[revTPSS] ordered In₀.₅GaAl₀.₅Se₃ [R3]: theoretical band gap = 0.00 eV
[GGA-PBE] TaTiSi2 [Cmmm]: bulk modulus = 153 GPa
[LDA] lithium cuprate [C2/c], uniaxially strained by -0.5% along [100]: volume = 9.6 Å³ per atom [lab value: unstrained Li2CuO2 (Immm): volume 9.85 Å³/atom (diffraction)]
[PET-OMAD-S (machine-learned potential)] PbSnZnS3 [I4mm]: volume = 22.4 Å³ per atom
[MACE-MPA-0+D3(BJ) (machine-learned potential)] Zn2SO4 [P2/c], -1.5% biaxial strain in the (001) plane: volume = 14.1 Å³ per atom
[PET-OMat-S (machine-learned potential)] Li₂BiNbO₆ [R3̄]: volume = 11.7 Å³ per atom
[LDA] molybdenum diselenide, atomically thin sheet, using the MoS₂ cell parameters: electron affinity = 4.04 eV
[r²SCAN] HfAs [Fm3̄m]: bulk modulus = 137 GPa
[PBE0@PBE] K₃B₂Nb₃O₁₂ [P31m], +0.8% (0001) biaxial strain: theoretical smallest direct gap = 4.909 eV
[GGA-PBE] AgCu₅Sb₂ [Amm2], +2% (001) biaxial strain: lattice constant a = 4.291 Å, lattice constant b = 5.832 Å, lattice constant c = 10.42 Å, density = 8.519 g/cm³, mean distance to the nearest neighbour = 2.634 Å, shortest distance from Sb to its first shell of neighbours = 2.766 Å
[PBE+D3(BJ)] NaSbTe₂ [P4/mmm]: theoretical band gap = 0.00 eV [lab value: NaSbTe2 (alloy, Fm-3m): band gap 0.47 eV]
[HSE06] WVSe₄ [P2₁/c], FM state: net moment = 0.30 μB per atom
[GGA-PBE] Ge₂SnTiO₆ [P4/mmm]: mean electron mass = 0.29 electron masses
[SevenNet-0 (machine-learned potential)] Ni3Fe [R-3m], +2% biaxial strain in the (0001) plane: volume = 11.2 Å³ per atom [lab value: unstrained Ni3Fe (Pm-3m): volume 11.14 Å³/atom (diffraction)]
[PET-OMat-S (machine-learned potential)] LaIr₃GeSi [P6₃/mmc]: volume = 17.5 Å³ per atom
[LDA] SnPbSSe [Pm], uniaxially strained by -1.5% along [010]: energy relative to the unstrained cell = 0.930 meV/atom, uniaxial stress, positive in tension = -0.797 GPa
[LDA] PbZnSeTe [Fmmm], under 2 GPa pressure: density of states within about 0.2 eV of the Fermi level = 0.448 states/eV per atom
[r²SCAN] double perovskite Ba₂ScTaO₆ (remark: doubtful: it includes the strain energy of another functional's geometry): energy of formation = -3.50 eV per atom
[GGA-PBE] Al2GaNSb2 [P3m1] (remark: doubtful: the cell isn't fully relaxed): volume = 23.8 Å³ per atom
[GGA-PBEsol] ordered Hf₀.₅Zr₀.₅O₂ [P4̄m2], +1.6% biaxial strain parallel to (001), zero out-of-plane strain: mean distance to the nearest neighbour = 2.080 Å, shortest distance from Zr to its first shell of neighbours = 2.086 Å, longest distance from Zr to its first shell of neighbours = 2.086 Å
[PET-OMat-S (machine-learned potential)] BiGa₂N₃ [P3m1]: energy of formation = 0.02 eV per atom
[GGA-PBEsol] ordered Sn₀.₅Si₀.₁₂₅Ge₀.₃₇₅ [P3m1], +1.5% (0001) biaxial strain: energy relative to the unstrained cell = 4.149 meV/atom, mean in-plane stress, positive in tension = 1.740 GPa
[rev-vdW-DF2] chromium(III) oxychloride [P2/c]: theoretical band gap = 1.31 eV [lab value: CrOCl (Pmmn): band gap 3.2 eV]
[MACE-MPA-0 (machine-learned potential)] ScNbC2 [P4/mmm]: volume = 11.9 Å³ per atom
[WC] Ti₂Mo₂CN₃ [P3m1], uniaxially strained by -1.5% along [0001] (remark: doubtful): density of states within about 0.2 eV of the Fermi level = 0.617 states/eV per atom, spin polarisation near the Fermi level = -12.01 %, largest spin moment on one atom = 0.337 μB
[LDA] tetragonal tin monoxide, uniaxially strained by +2.4% along [001] (remark: without LO-TO splitting): top optical phonon = 473 cm⁻¹
[GGA-PBE] Mg2STe [P3m1], -1.2% biaxial strain in the (11-20) plane: volume = 28.0 Å³ per atom
[MACE-MPA-0 (machine-learned potential)] HfZrSnO₆ [P3m1]: elastic constant C44 = 167.1 GPa, Poisson's ratio (Hill average) = 0.328, longitudinal speed of sound in a polycrystal = 6.777 km/s, transverse speed of sound in a polycrystal = 3.431 km/s, elastic Debye temperature = 512.4 K
[r²SCAN] BaPbTi2O6 [Pmm2] (remark: doubtful: it includes the strain energy of another functional's geometry): energy of formation = -2.99 eV per atom
[HSE06] molybdenum dioxide, atomically thin sheet: ionization potential = 7.34 eV
[r2SCAN+D3(BJ)-ATM] potassium trisulfide [Cmc2₁], +1.5% (001) biaxial strain: static permittivity = 6.7
[WC] ordered Mg₀.₅Zn₀.₅O [P3m1], -2% (0001) biaxial strain: energy relative to the unstrained cell = 6.192 meV/atom, mean in-plane stress, positive in tension = -4.284 GPa